ordered MgS₀.₅Se₀.₅ (space group #156) | PBE | a 4.150 Å | length of lattice vector c 6.679 Å | density ρ 2.661 g/cm^3 | average nearest-neighbor distance ⟨d_NN⟩ 2.498 Å | shortest Se–X distance (X in the first shell) 2.560 Å | maximum first-shell bond length around selenium 2.602 Å
Al₂GaInN₄ (space group #156) | rSCAN | computed band gap 1.72 eV
Hg₄Sn₂Se₃Te₃ (space group #8) | PBE | formation energy -0.28 eV/atom
InB₃N₄ (space group #160), under 3 GPa | GFN1-xTB (tight binding) (remark: doubtful: it relaxed to a cell whose proportions differ from the given one's by over 8%) | mean atomic volume 8.9 Å^3/atom
PdCu5Sn2 (space group Pm) | SevenNet-0 (machine-learned potential) | mean atomic volume 14.8 Å^3/atom
WCr2B3 (space group Amm2) | PBE | mean atomic volume 9.1 Å^3/atom
Mg₂SbI (space group #160) | PBE+D3(BJ) | mean atomic volume 34.9 Å^3/atom
PbCdSe₂ (space group #156) | PBEsol | computed minimum direct energy gap 1.524 eV
Sr2NiTeO6 (space group I4/m), +1% uniaxial strain along [001], other dimensions held | r2SCAN (remark: not the ground state) | largest local magnetic moment (spin contribution) 1.669 Bohr magnetons
Ni₃TeO₆ (space group #146), +2% (0001) biaxial strain | PBE | computed band gap 0.27 eV [measured: unstrained Ni3TeO6 (R3): band gap = 2.6 eV (single crystal, optical transmittance)]
TiZrPb₂O₆ (space group #123) | MACE-MPA-0 (machine-learned potential) | mean atomic volume 13.8 Å^3/atom
In₂Cs₂Br₃F₃ (space group #160), +3.6% (0001) biaxial strain | LDA | electron band mass 0.68 mₑ